{"compound": "tetragonal Ga2GeSe", "space_group": "I-42d", "method": "HSE06 hybrid DFT", "computed smallest direct band-gap energy E_g,dir [eV]": 1.28, "computed E_g (with SOC) [eV]": 1.18}
{"compound": "monoclinic Be2Pb2AsP3", "space_group": "C2", "method": "HSE06 hybrid DFT", "computed smallest direct band-gap energy E_g,dir [eV]": 0.71, "computed E_g (with SOC) [eV]": 0.52}
{"compound": "wurtzite-derived Mg2PN3", "method": "HSE06 hybrid DFT", "computed smallest direct band-gap energy E_g,dir [eV]": 5.78}
{"compound": "orthorhombic SrHfO3", "space_group": "Pnma", "method": "HSE06 hybrid DFT", "computed smallest direct band-gap energy E_g,dir [eV]": 5.86, "computed E_g (with SOC) [eV]": 5.75, "measured": "SrHfO3 (Pnma): band gap 6.1 eV (film, spectroscopic ellipsometry)"}
{"compound": "spinel ZnCr2O4", "method": "r2SCAN meta-GGA", "computed smallest direct band-gap energy E_g,dir [eV]": 2.64}
{"compound": "rhombohedral Pb3V2O8", "space_group": "R-3m", "method": "HSE06 hybrid DFT", "computed smallest direct band-gap energy E_g,dir [eV]": 4.36}
{"compound": "BeSiSb2", "space_group": "I-42d", "method": "r²SCAN+rVV10", "computed smallest direct band-gap energy E_g,dir [eV]": 0.98, "computed E_g (with SOC) [eV]": 0.40}
{"compound": "brannerite-type CdV2O6", "space_group": "C2/m", "method": "HSE06 hybrid DFT", "computed smallest direct band-gap energy E_g,dir [eV]": 3.75, "computed E_g (with SOC) [eV]": 3.68}
{"compound": "MgGa2SnN4", "space_group": "I-42m", "method": "HSE06 hybrid DFT", "computed smallest direct band-gap energy E_g,dir [eV]": 2.44}
{"compound": "cubic CdPo", "space_group": "F-43m", "method": "HSE06 hybrid DFT", "computed smallest direct band-gap energy E_g,dir [eV]": 0.18}
{"compound": "hexagonal SrIn2P2", "space_group": "P63/mmc", "method": "HSE06 hybrid DFT", "computed smallest direct band-gap energy E_g,dir [eV]": 1.02, "computed E_g (with SOC) [eV]": 1.02}
{"compound": "pyrochlore-type Sc2Si2O7", "method": "r2SCAN meta-GGA", "computed smallest direct band-gap energy E_g,dir [eV]": 4.37}